DFT results

Within PBEsol, orthorhombic zinc germanium nitride (biaxially strained by +1.5% in the (001) plane) is found to have an a-axis lattice constant of 5.526 Å, a b-axis length of 6.505 Å, a unit-cell parameter c of 5.149 Å, a crystallographic density D$_{x}$ of 5.958 g/cm^3, a mean nearest-neighbour distance of 1.914 Å and a minimum distance from Ge to its nearest neighbors of 1.868 Å. In experiments on ZnGeN2 (Pna21), a = 5.467, b = 6.446, c = 5.191 Å (powder XRD, on the paper's own axes).
ordered Cd$_{0.5}$Zn$_{0.5}$Te (space group No. 156) was studied in PBE, where its a-axis lattice constant equals 4.509 Å, its unit-cell parameter c equals 7.454 Å, its crystallographic density D$_{x}$ equals 5.479 g/cm^3 and its mean nearest-neighbour distance equals 2.729 Å.
tantalum molybdenum sulfide (TaMoS$_{4}$) (space group No. 187) (biaxially strained by +2.4% in the (0001) plane) was studied in PBE+D3(BJ), where its a-axis lattice constant equals 3.302 Å, its unit-cell parameter c equals 11.94 Å, its crystallographic density D$_{x}$ equals 5.968 g/cm^3, its mean nearest-neighbour distance equals 2.451 Å, its minimum distance from Ta to its nearest neighbors equals 2.467 Å and its longest center-to-vertex distance in the Ta coordination polyhedron equals 2.467 Å.
BaCaTi2O6 (space group P4/mmm) (-1.5% biaxial strain in the (001) plane) was studied in PBEsol, where its a-axis lattice constant equals 3.859 Å, its unit-cell parameter c equals 7.893 Å, its crystallographic density D$_{x}$ equals 5.214 g/cm^3, its mean nearest-neighbour distance equals 2.089 Å, its minimum distance from Ba to its nearest neighbors equals 2.729 Å and its longest center-to-vertex distance in the Ba coordination polyhedron equals 2.840 Å.
BiCoO3 (space group R3c) (-2% biaxial strain in the (0001) plane) was studied in PBEsol, where its a-axis lattice constant equals 5.298 Å, its unit-cell parameter c equals 13.16 Å, its crystallographic density D$_{x}$ equals 9.838 g/cm^3, its mean nearest-neighbour distance equals 1.985 Å, its minimum distance from Co to its nearest neighbors equals 1.896 Å and its longest center-to-vertex distance in the Co coordination polyhedron equals 1.943 Å.
Within r2SCAN, cobalt chromite (CoCr$_{2}$O$_{4}$) (space group No. 216) (biaxially strained by -2.25% in the (111) plane) is found to have an a-axis lattice constant of 8.268 Å, a crystallographic density D$_{x}$ of 5.339 g/cm^3, a mean nearest-neighbour distance of 1.952 Å, a minimum distance from Co to its nearest neighbors of 1.939 Å, a longest center-to-vertex distance in the Co coordination polyhedron of 1.958 Å and a lattice strain Δd/d$_{0}$ of the (111) planes of 1.911 %. In the lab, unstrained CoCr2O4 (Fd-3m) shows a density of 5.14 g/cm³ (298 K).
Within PBE, strontium titanium ruthenium oxide (Sr$_{2}$TiRuO$_{6}$) (space group No. 123) (biaxially strained by -1.5% in the (001) plane) is found to have an a-axis lattice constant of 5.530 Å, a unit-cell parameter c of 3.931 Å, a crystallographic density D$_{x}$ of 5.804 g/cm^3, a mean nearest-neighbour distance of 2.111 Å, a minimum distance from Ru to its nearest neighbors of 1.965 Å and a longest center-to-vertex distance in the Ru coordination polyhedron of 1.974 Å.
Within PBEsol, InSnO$_{3}$Br (space group No. 47) (biaxially strained by +2.4% in the (001) plane) is found to have an a-axis lattice constant of 3.683 Å, a b-axis length of 4.097 Å, a unit-cell parameter c of 6.552 Å, a crystallographic density D$_{x}$ of 6.071 g/cm^3, a mean nearest-neighbour distance of 2.142 Å and a minimum distance from In to its nearest neighbors of 1.999 Å.
ruthenium nickel germanide (RuNiGe$_{2}$) (space group No. 4) (biaxially strained by -1.6% in the (010) plane) was studied in PBEsol, where its a-axis lattice constant equals 4.621 Å, its b-axis length equals 4.852 Å, its unit-cell parameter c equals 4.659 Å, its crystallographic density D$_{x}$ equals 9.698 g/cm^3, its mean nearest-neighbour distance equals 2.402 Å and its minimum distance from Ru to its nearest neighbors equals 2.414 Å.
thallium gallium diselenide (TlGaSe$_{2}$) (space group No. 23) was studied in PBE, where its a-axis lattice constant equals 6.800 Å, its b-axis length equals 7.914 Å, its unit-cell parameter c equals 8.197 Å, its crystallographic density D$_{x}$ equals 6.505 g/cm^3 and its mean nearest-neighbour distance equals 2.716 Å. When TlGaSe2 (C2/c) is measured, the density is 6.4 g/cm³.
Within PBEsol, intermetallic Mn$_{3}$AuZn$_{2}$ (space group No. 164) is found to have an a-axis lattice constant of 4.303 Å, a unit-cell parameter c of 5.290 Å, a crystallographic density D$_{x}$ of 9.641 g/cm^3 and a mean nearest-neighbour distance of 2.593 Å.
Within PBEsol, Y$_{2}$NP (space group No. 166) (ε_[1$\bar{1}$00] = -0.8%, uniaxial) is found to have an a-axis lattice constant of 3.633 Å, a unit-cell parameter c of 18.55 Å, a crystallographic density D$_{x}$ of 5.208 g/cm^3, a mean nearest-neighbour distance of 2.544 Å, a minimum distance from Y to its nearest neighbors of 2.480 Å and a longest center-to-vertex distance in the Y coordination polyhedron of 2.734 Å.
ordered Sn$_{0.2}$Si$_{0.8}$C (space group No. 8) (ε_[010] = +0.5%, uniaxial) was studied in PBEsol, where its a-axis lattice constant equals 10.52 Å, its b-axis length equals 3.182 Å, its unit-cell parameter c equals 7.778 Å, its crystallographic density D$_{x}$ equals 4.269 g/cm^3, its mean nearest-neighbour distance equals 1.905 Å and its minimum distance from C to its nearest neighbors equals 1.856 Å.
Within PBEsol, intermetallic NiPtCd$_{2}$Al$_{8}$ (space group No. 10) is found to have an a-axis lattice constant of 7.306 Å, a b-axis length of 4.181 Å, a unit-cell parameter c of 7.510 Å, a crystallographic density D$_{x}$ of 5.325 g/cm^3, a mean nearest-neighbour distance of 2.470 Å and a conventional unit cell angle β of 109.2 °.
Within PBEsol, gallium aluminum antimonide (GaAl$_{2}$Sb$_{3}$) (space group No. 156) is found to have an a-axis lattice constant of 4.350 Å, a unit-cell parameter c of 10.65 Å, a crystallographic density D$_{x}$ of 4.653 g/cm^3, a mean nearest-neighbour distance of 2.659 Å, a minimum distance from Al to its nearest neighbors of 2.664 Å and a longest center-to-vertex distance in the Al coordination polyhedron of 2.673 Å.
Within PBE, ordered ZnS$_{0.5}$Se$_{0.5}$ (space group No. 156) is found to have an a-axis lattice constant of 3.948 Å, a unit-cell parameter c of 19.39 Å, a crystallographic density D$_{x}$ of 4.603 g/cm^3 and a mean nearest-neighbour distance of 2.393 Å.